DFT results

ordered Hf0.5Zr0.5S2 (P-3m1), +4.5% biaxial strain in the (0001) plane
functional: r2SCAN+rVV10
energy relative to the unstrained cell: 44.68 meV/atom
mean in-plane stress, positive in tension: 6.672 GPa

ErPt5 (P6/mmm), -2.4% uniaxial strain along [11-20]
functional: GGA-PBEsol
volume: 17.5 Å³ per atom

ZrNCl, 2D sheet
functional: revPBE
ionization potential: 6.56 eV

rock-salt ZnTe (Fm-3m)
functional: PET-OMat-S (machine-learned potential)
volume: 24.2 Å³ per atom
observed: ZnTe (F-43m): volume = 28.22 Å³/atom (diffraction)

ordered In0.75Ga0.25Te0.5Se0.5 (C2)
functional: PET-MAD-S 1.6 (machine-learned potential)
remark: without LO-TO splitting
highest zone-center phonon frequency: 237 cm⁻¹

Sb2SeTe2, sheet, +3% uniaxial strain along a shortest lattice vector
functional: PBE+D3(BJ)
mean electron effective mass: 0.10 electron masses

Mn2Fe2PdNi3 (P4mm), +0.75% uniaxial strain along [001]
functional: GGA-PBEsol
lattice constant a: 2.624 Å
lattice constant c: 13.82 Å
density: 8.795 g/cm³
mean distance to the nearest neighbour: 2.501 Å
shortest distance from Fe to its first shell of neighbours: 2.470 Å
longest distance from Fe to its first shell of neighbours: 2.644 Å

SnSi2Ge3 (P3m1), +1% uniaxial strain along [0001]
functional: SevenNet-l3i5 (machine-learned potential)
energy relative to the unstrained cell: 0.642 meV/atom
uniaxial stress, positive in tension: 0.845 GPa

AlN (F-43m), on the lattice of GaN
functional: GGA-PBEsol
mean electron effective mass: 0.38 electron masses

KMgBi (P4/nmm), +2.25% shear strain between [100] and [001]
functional: GGA-PBE
mean distance to the nearest neighbour: 3.233 Å
shortest distance from Bi to its first shell of neighbours: 3.013 Å
longest distance from Bi to its first shell of neighbours: 3.027 Å

VMoP2 (P3m1)
functional: r²SCAN
volume: 13.9 Å³ per atom

WMoS2Se2 (P-6m2), -0.5% biaxial strain in the (0001) plane
functional: PBE+D3(BJ)
volume: 18.4 Å³ per atom

FeS (P4/nmm), at 2 GPa
functional: DFT-LDA
remark: doubtful
density of states within about 0.2 eV of the Fermi level: 0.534 states/eV per atom
mean Fermi velocity: 3.152 10⁵ m/s

In5AlN6 (Cm), +1.5% uniaxial strain along [100]
functional: PET-OMAD-S (machine-learned potential)
volume: 14.7 Å³ per atom

AlGa2P3 (Imm2), at 8 GPa
functional: r²SCAN
calculated band gap: 1.75 eV

alpha-Fe
functional: DFT-LDA
net magnetic moment: 2.04 μB per atom
observed: saturation moment per atom = 2.2 μB (bulk)